Computed values

r2SCAN run on BiSnF₅ (C2/c, #15) finished: hydrostatic pressure coefficient of the energy gap = 129 meV/GPa, theoretical dE_g/d ln V = -1.62 eV, theoretical dE_g^dir/d ln V = -2.35 eV, bulk modulus of elasticity = 12.5 GPa
r2SCAN+rVV10 run on Mg₂SiSe₄ (I4̄2m, #121) finished: hydrostatic pressure coefficient of the energy gap = -14.8 meV/GPa, theoretical dE_g/d ln V = 0.49 eV, bulk modulus of elasticity = 33.4 GPa
r2SCAN run on LaAlMoO₆ (P312, #149) finished: hydrostatic pressure coefficient of the energy gap = 0.5 meV/GPa, theoretical dE_g/d ln V = -0.07 eV, theoretical dE_g^dir/d ln V = -0.07 eV, bulk modulus of elasticity = 146 GPa
r2SCAN run on BaCeN2 (P63/mmc) finished: hydrostatic pressure coefficient of the energy gap = -11.6 meV/GPa, theoretical dE_g/d ln V = 1.32 eV, bulk modulus of elasticity = 114 GPa
r2SCAN run on KYSiS₄ (P2₁, #4) finished: hydrostatic pressure coefficient of the energy gap = -41.9 meV/GPa, theoretical dE_g/d ln V = 1.08 eV, theoretical dE_g^dir/d ln V = 0.95 eV, bulk modulus of elasticity = 25.8 GPa
r2SCAN+rVV10 run on AgGeO₃ (Pmma, #51) finished: hydrostatic pressure coefficient of the energy gap = -37.4 meV/GPa, theoretical dE_g/d ln V = 1.11 eV, theoretical dE_g^dir/d ln V = 0.59 eV, d ln μ/d ln V of the magnetic moment μ = 0.64, bulk modulus of elasticity = 29.7 GPa
r2SCAN+rVV10 run on C₄H₁₀Cl₂FeN₂ (C2/c, #15) finished: hydrostatic pressure coefficient of the energy gap = -25.7 meV/GPa, theoretical dE_g/d ln V = 0.52 eV, theoretical dE_g^dir/d ln V = 0.53 eV, d ln μ/d ln V of the magnetic moment μ = 0.00, bulk modulus of elasticity = 20.3 GPa
r2SCAN run on Ir₂S₃ (diiridium trisulfide) (R3̄c, #167) finished: hydrostatic pressure coefficient of the energy gap = 6.4 meV/GPa, theoretical dE_g/d ln V = -1.15 eV, theoretical dE_g^dir/d ln V = -1.53 eV, bulk modulus of elasticity = 179 GPa
r2SCAN run on monoclinic dilithium carbonate finished: hydrostatic pressure coefficient of the energy gap = -9.0 meV/GPa, theoretical dE_g/d ln V = 0.45 eV, theoretical dE_g^dir/d ln V = 1.00 eV, bulk modulus of elasticity = 50.1 GPa; vs lab value: bulk modulus 31.5 GPa (powder, high-pressure neutron diffraction)
r2SCAN+rVV10 run on C₁₁H₁₇NO₃ (P1, #1) finished: hydrostatic pressure coefficient of the energy gap = -69.2 meV/GPa, theoretical dE_g/d ln V = 0.75 eV, theoretical dE_g^dir/d ln V = 0.76 eV, bulk modulus of elasticity = 10.8 GPa
r2SCAN+U run on Y₃CrO₆ (R3̄, #148) finished: hydrostatic pressure coefficient of the energy gap = 16.0 meV/GPa, theoretical dE_g/d ln V = -2.55 eV, theoretical dE_g^dir/d ln V = -2.55 eV, d ln μ/d ln V of the magnetic moment μ = 0.16, bulk modulus of elasticity = 159 GPa
r2SCAN run on CaSnTeO6 (P-31c) finished: hydrostatic pressure coefficient of the energy gap = 40.0 meV/GPa, theoretical dE_g/d ln V = -3.80 eV, theoretical dE_g^dir/d ln V = -4.04 eV, bulk modulus of elasticity = 95.0 GPa
r2SCAN run on BaTa₂F₁₂ (P1, #1) finished: hydrostatic pressure coefficient of the energy gap = -20.2 meV/GPa, theoretical dE_g/d ln V = 0.35 eV, theoretical dE_g^dir/d ln V = 0.35 eV, bulk modulus of elasticity = 17.4 GPa
r2SCAN+U run on LaTiF₆ (Immm, #71) finished: hydrostatic pressure coefficient of the energy gap = -12.3 meV/GPa, theoretical dE_g/d ln V = 0.97 eV, theoretical dE_g^dir/d ln V = 0.92 eV, d ln μ/d ln V of the magnetic moment μ = 0.04, bulk modulus of elasticity = 78.2 GPa
r2SCAN+U run on KGe₂V₃O₉ (P6₃/mmc, #194) finished: hydrostatic pressure coefficient of the energy gap = -4.7 meV/GPa, theoretical dE_g/d ln V = 0.49 eV, theoretical dE_g^dir/d ln V = 0.46 eV, d ln μ/d ln V of the magnetic moment μ = 0.18, bulk modulus of elasticity = 105 GPa
r2SCAN run on K₂LiBP₂O₈ (P2₁/c, #14) finished: hydrostatic pressure coefficient of the energy gap = 105 meV/GPa, theoretical dE_g/d ln V = -5.49 eV, theoretical dE_g^dir/d ln V = -5.35 eV, bulk modulus of elasticity = 52.2 GPa
r2SCAN run on Li₅SbS₃I₂ (Pnnm, #58) finished: hydrostatic pressure coefficient of the energy gap = -47.6 meV/GPa, theoretical dE_g/d ln V = 1.06 eV, theoretical dE_g^dir/d ln V = 1.07 eV, bulk modulus of elasticity = 22.2 GPa
r2SCAN+U+rVV10 run on Fe(BF4)3 (P63/m) finished: hydrostatic pressure coefficient of the energy gap = 61.5 meV/GPa, theoretical dE_g/d ln V = -1.03 eV, theoretical dE_g^dir/d ln V = -1.03 eV, d ln μ/d ln V of the magnetic moment μ = 0.00, bulk modulus of elasticity = 16.8 GPa
r2SCAN run on LiAlSi₂O₆·H₂O (P1, #1) finished: hydrostatic pressure coefficient of the energy gap = 78.4 meV/GPa, theoretical dE_g/d ln V = -4.43 eV, theoretical dE_g^dir/d ln V = -4.61 eV, bulk modulus of elasticity = 56.5 GPa
r2SCAN run on AgInF₄ (Cmmm, #65) finished: hydrostatic pressure coefficient of the energy gap = -49.3 meV/GPa, theoretical dE_g/d ln V = 2.52 eV, theoretical dE_g^dir/d ln V = 2.51 eV, bulk modulus of elasticity = 51.2 GPa
r2SCAN+rVV10 run on ZnInAlTe₄ (I4̄, #82) finished: hydrostatic pressure coefficient of the energy gap = -83.5 meV/GPa, theoretical dE_g/d ln V = 2.83 eV, theoretical dE_g^dir/d ln V = -1.61 eV, bulk modulus of elasticity = 33.9 GPa
r2SCAN run on Sr₂ZnF₆ (Cmce, #64) finished: hydrostatic pressure coefficient of the energy gap = 28.5 meV/GPa, theoretical dE_g/d ln V = -1.91 eV, theoretical dE_g^dir/d ln V = -1.85 eV, bulk modulus of elasticity = 67.0 GPa
r2SCAN+rVV10 run on 3R-tungsten(IV) sulfide (R3m, #160) finished: hydrostatic pressure coefficient of the energy gap = -97.9 meV/GPa, theoretical dE_g/d ln V = 3.85 eV, theoretical dE_g^dir/d ln V = -1.05 eV, bulk modulus of elasticity = 39.3 GPa; vs lab value: WS2 (P63/mmc): bulk modulus 61 GPa
r2SCAN run on Al2Si2O7 (C2/c) finished: hydrostatic pressure coefficient of the energy gap = 58.7 meV/GPa, theoretical dE_g/d ln V = -8.11 eV, theoretical dE_g^dir/d ln V = -8.11 eV, bulk modulus of elasticity = 138 GPa
r2SCAN+U run on MnFeF5·2H2O (Imma) finished: hydrostatic pressure coefficient of the energy gap = -95.2 meV/GPa, theoretical dE_g/d ln V = 5.12 eV, theoretical dE_g^dir/d ln V = 5.12 eV, d ln μ/d ln V of the magnetic moment μ = 0.04, bulk modulus of elasticity = 53.8 GPa
r2SCAN run on SrVSeO₆ (P3̄1c, #163) finished: hydrostatic pressure coefficient of the energy gap = 0.8 meV/GPa, theoretical dE_g/d ln V = -0.09 eV, theoretical dE_g^dir/d ln V = -0.16 eV, d ln μ/d ln V of the magnetic moment μ = 0.15, bulk modulus of elasticity = 102 GPa
r2SCAN run on Cs₃GeF₇ (P4/mbm, #127) finished: hydrostatic pressure coefficient of the energy gap = 84.5 meV/GPa, theoretical dE_g/d ln V = -2.20 eV, theoretical dE_g^dir/d ln V = -2.20 eV, bulk modulus of elasticity = 26.0 GPa
r2SCAN+rVV10 run on C3H5ClCu2N4S (C2/c) finished: hydrostatic pressure coefficient of the energy gap = 82.6 meV/GPa, theoretical dE_g/d ln V = -2.29 eV, theoretical dE_g^dir/d ln V = -2.26 eV, bulk modulus of elasticity = 27.7 GPa
r2SCAN run on alarsite (aluminum orthoarsenate) finished: hydrostatic pressure coefficient of the energy gap = 48.9 meV/GPa, theoretical dE_g/d ln V = -1.67 eV, theoretical dE_g^dir/d ln V = -1.98 eV, bulk modulus of elasticity = 34.2 GPa; vs lab value: bulk modulus 36 GPa (low-quartz type, single crystal, single-crystal X-ray diffraction in diamond-anvil cell)
r2SCAN+rVV10 run on C₁₁H₁₁NOS₂ (P1̄, #2) finished: hydrostatic pressure coefficient of the energy gap = -27.4 meV/GPa, theoretical dE_g/d ln V = 0.32 eV, theoretical dE_g^dir/d ln V = 0.32 eV, bulk modulus of elasticity = 11.6 GPa
r2SCAN run on La₂O₂(SeO₄) (C2/c, #15) finished: hydrostatic pressure coefficient of the energy gap = 1.8 meV/GPa, theoretical dE_g/d ln V = -0.20 eV, theoretical dE_g^dir/d ln V = -0.16 eV, bulk modulus of elasticity = 109 GPa
r2SCAN run on Li₃SbO₄ (lithium orthoantimonate) (P2/c, #13) finished: hydrostatic pressure coefficient of the energy gap = 44.3 meV/GPa, theoretical dE_g/d ln V = -4.28 eV, theoretical dE_g^dir/d ln V = -4.79 eV, bulk modulus of elasticity = 96.4 GPa